DFT results

We ran DFT-HSE06 on triclinic S12 Sn5 Tl4 (P-1) and found that its calculated band gap is 2.08 eV. Experimentally, S12 Sn5 Tl4 (P-1) has a band gap of 1.51 eV.
We ran DFT-r2SCAN on MgHf3N (Cmcm) and found that its modulus of rigidity is 78 GPa and its elastic modulus is 194 GPa.
When tetragonal Au1 In1 Pd2(213) (I4/mmm) is calculated with DFT-r2SCAN, the specific surface energy is 1.28 J/m2.
We ran the study of a defect (r²SCAN, against HSE06's band edges, with one trapped carrier's self-interaction removed) on interstitial Li in YAlO3 (Pnma) and found that its defect formation enthalpy at mid-gap E_F under the growth conditions most favourable to the defect is 2.07 eV and its Li_i formation energy (E_F at midgap, elemental Li reference) is 1.48 eV.
We ran r²SCAN+rVV10 on orthorhombic vanadium diselenide (Pnnm) and found that its cell volume per atom is 20.1 Å³/atom.
We ran r²SCAN+rVV10 on Rb2Mg17Te18 (Cmm2) and found that its cell volume per atom is 34.1 Å³/atom.
We ran r²SCAN+rVV10 on the (2-11) surface of TeClF5 (P1) and found that its specific surface energy is 0.14 J/m2.
We ran r²SCAN+U on monoclinic Mo1 O5 Ta1 (C2/m) and found that its ΔE_f is -2.54 eV atom⁻¹.
We ran r²SCAN+rVV10 on orthorhombic Bi3 Ga1 K2 Zn2 (Cmcm) and found that its mass per unit volume is 5.08 g/cm^3, its atomisation energy per atom is 2.13 eV atom⁻¹ and its total density of states (TDOS) at E_F is 0.015 per eV per atom.
When rock-salt LaN (Fm-3m) (no spin) is calculated with DFT-r2SCAN, the calculated minimum direct band gap is 0.20 eV.
We ran vdW-DF-cx on orthorhombic Ge1 Te4 Zr1 (Cmc2_1) and found that its cell volume per atom is 28.7 Å³/atom. In the lab, it shows a volume of 29.04 Å³/atom (150 K, diffraction).
When orthorhombic Ga1 In3 N4(010) (Pmn2_1) is calculated with r²SCAN+rVV10, the specific surface energy is 1.71 J/m2.
We ran DFT-r2SCAN on trigonal N21 Na2 Sb6 Sc24 (P-31m) and found that its net spin moment is 0.00 Bohr magnetons per atom.
When hexagonal As1 S3 Ta3 (P6_3/m) is calculated with DFT-r2SCAN, the mass per unit volume is 8.50 g/cm^3, the atomisation energy per atom is 6.08 eV atom⁻¹ and the total density of states (TDOS) at E_F is 0.367 per eV per atom.
We ran DFT-HSE06 on orthorhombic Ge2 K1 P3 Si1 (Pmc2_1) and found that its calculated band gap is 2.20 eV.
We ran DFT-r2SCAN on InV3O8 (P21/m) and found that its net spin moment is 0.00 Bohr magnetons per atom.
We ran DFT-r2SCAN on orthorhombic Cu1 In1 S3 Zr1 (Cmcm) and found that its mass per unit volume is 4.79 g/cm^3, its decomposition energy ΔE_d (compound minus competing phases) is 25 meV/atom and its atomisation energy per atom is 4.59 eV atom⁻¹.
We ran DFT-r2SCAN on cubic Ag3 Ta1 Te4 (P-43m) and found that its ΔE_f is -0.28 eV atom⁻¹.
When CsSn7Se14 (R-3) is calculated with r²SCAN+rVV10, the bulk modulus K is 16 GPa.
When the (201) surface of Ba5Ga2 (Ibam) is calculated with DFT-PBEsol, the workfunction is 2.41 eV.
We ran DFT-r2SCAN on monoclinic Al2 Ba1 Hf1 O6 (C2) and found that its cell volume per atom is 14.5 Å³/atom.
We ran DFT-HSE06 on hexagonal boron arsenide (P6_3mc) and found that its calculated minimum direct band gap is 3.34 eV and its calculated band gap with SOC is 1.82 eV. In experiments on BAs (F-43m), the smallest direct gap is 4.12 eV (298 K, ellipsometry). In experiments on BAs (cubic (zinc blende), F-43m), the band gap is 1.82 eV (single crystal, 300 K, UV-visible absorption).
When rhombohedral Cs1 K1 O3 Sn2 (R-3m) is calculated with DFT-r2SCAN, the ΔE_f is -1.57 eV atom⁻¹.
We ran optB86b-vdW on rhombohedral zinc phosphorus trisulfide (R-3) and found that its mass per unit volume is 3.24 g/cm^3 and its decomposition energy ΔE_d (compound minus competing phases) is 0 meV/atom. As measured, Zn2P2S6 (monoclinic, C2/m) has a density of 3.207 g/cm³ (calculated from lattice parameters, X-ray).